Simulation summary

TPSSh predicts that the Vac_{P} (q = 0) defect (site 1 of 2) in K2P3 (Fddd, No. 70) (cell size N_atoms = 40) (remark: doubtful) has a computed widest gap near the Fermi level of 0.864 eV.

HISS predicts that the (010) surface of MgPdF4 (Cmmm) (13.3 Å film) has a density of states within about 0.2 eV of the Fermi level of 0.277 states/eV per atom.

GW (G0W0 from r2SCAN) predicts that the Sb_{Si} defect in CaAl2SiO6 (Cc, No. 9) (substitution level 1/4) has a computed gap between filled and empty levels of 2.661 eV.

optB88-vdW predicts that a (10-10)-cut slab of Zr3CoNi2Al3 (about 12 Å thick, orientation given in the ordered crystal's axes, with palladium in place of the outermost nickel) has a computed band gap of 0.00 eV.

MACE-MPA-0 (machine-learned potential) gives a neutral Se vacancy (site 1 of 4) in WMoSe4 (R3m) (24-atom cell, from the pure elements) (remark: doubtful: it includes the strain energy of another functional's geometry) a formation energy of 2.44 eV.

r2SCAN+SOC predicts that a Ta3Pd(0 1 0) slab (Cmmm, No. 65) (11.0 Å thick) has a density of states within about 0.2 eV of the Fermi level of 0.951 states/eV per atom.

AM05 gives ordered Ba0.25Sr0.75Se0.75Te0.25 (Pmmm, No. 47) (remark: doubtful: it includes the strain energy of another functional's geometry) a formation energy of -1.93 eV/atom.

SevenNet-l3i5 (machine-learned potential) predicts that PtS (Fm-3m) has a volume of 16.6 Å³/atom. Measurements on PtS (P42/mmc) find a volume of 18.36 Å³/atom (diffraction).

PET-MAD-S 1.6 (machine-learned potential) predicts that MgZrZn2 (Fm-3m, No. 225) has a volume of 17.3 Å³/atom.

HSE06+D3(BJ) predicts that a 2D sheet of Zr2NbTe6 (C2/m, No. 12) (number of layers: 2) has a work function of 4.81 eV.

DFT-r2SCAN predicts that Zr substituting for Ca in Ba2SrCa (Cm) (1 in 9) (remark: doubtful: a missing or small moment may come from starting with too little spin, or none) has a density of states within about 0.4 eV of the Fermi level of 1.434 states/eV per atom.

DFT-HSE06 predicts that the (11-20) surface of YHfP2 (R-3m) (7.6 Å film) (remark: doubtful: it includes the strain energy of another functional's geometry) has a surface energy of 1.61 J/m2.

DFT-HSE06 predicts that the Vac_{Cd} (q = 0) defect in Pb2CdTe3 (P-3m1, No. 164) (24-atom supercell, referenced to the pure elements) (remark: doubtful: it includes the strain energy of another functional's geometry) has a formation energy of 2.09 eV.

r2SCAN+rVV10 predicts that a CoAu2Zn5(1 0 0) slab (I4/mmm, No. 139) (9.8 Å thick) has a density of states within about 0.2 eV of the Fermi level of 0.350 states/eV per atom.

DFT-HSE06 gives Ga substituting for Si in Sc3Zn4Si2 (P31m) (1 in 6) a density of states within about 0.4 eV of the Fermi level of 0.248 states/eV per atom.

DFT-r2SCAN predicts that the Ba_{K} defect (8-fold site) in K3ZnF6 (I4/m, No. 87) (substitution level 1/9) has a substitution energy of -6.12 eV.

MACE-MPA-0 (machine-learned potential) predicts that IrAlO4 (P2_1/c, No. 14) has a shear modulus (Hill average) of 83.30 GPa, a Young's modulus (Hill average) of 218.4 GPa, a highest zone-centre vibration of the computed cell of 662.1 cm⁻¹, a Poisson's ratio (Hill average) of 0.311, a longitudinal speed of sound in a polycrystal of 6.271 km/s and a transverse speed of sound in a polycrystal of 3.286 km/s.

AK13 gives Ge (P-3m1, No. 164) a computed widest gap near the Fermi level of 0.508 eV and a computed gap between filled and empty levels of 0.508 eV.

DFT (LDA) predicts that cubic inverse perovskite Ca3SiO has a computed band gap of 0.00 eV. In the lab, Ca3SiO (Pnma) shows a band gap of 0.87 eV (powder, diffuse reflectance).

HSEsol gives a 2D sheet of SrGe2As2 (R-3m, No. 166) (number of layers: 3) a computed smallest direct gap of 0.263 eV.

DFT-PBEsol predicts that TiTa2NbO8 (Pmm2, No. 25) has a density of states within about 0.4 eV of the Fermi level of 0.246 states/eV per atom.

DFT-PBEsol predicts that Sr2Pd6Cu3Ag (P-6m2) has a formation energy of -0.33 eV/atom.

DFT-r2SCAN gives a Mg2YAg(1 1 0) slab (F-43m, No. 216) (5.0 Å thick) a surface energy of 0.94 J/m2.

DFT-r2SCAN gives Ca3MgLa2Pt4 (C222, No. 21) a mean distance from Ca to its 8 nearest neighbours of 2.991 Å.